Simulation summary

Formula; Space group; Functional; Volume per atom [Å^3/atom]; observed
orthorhombic ZrTi₃N₄Cl₄; #35; PET-OMat-S+D3(BJ) (machine-learned potential); 17.2; -
AlGa3N4; P1; GFN1-xTB (tight binding); 12.8; -
Al2GaNP2; P3m1; PBEsol; 17.1; -
tetragonal bismuthyl bromide; #129; LDA; 19.8; volume 20.64 Å³/atom (diffraction)
rhombohedral In₂TeSe; #160; LDA; 31.1; -
tetragonal LuCoMnSi₂; #119; PBE; 14.8; -
Y2SbNbO8; C2; SevenNet-0 (machine-learned potential); 12.7; -
monoclinic Al₂B₃As₅; #8; PBEsol; 17.0; -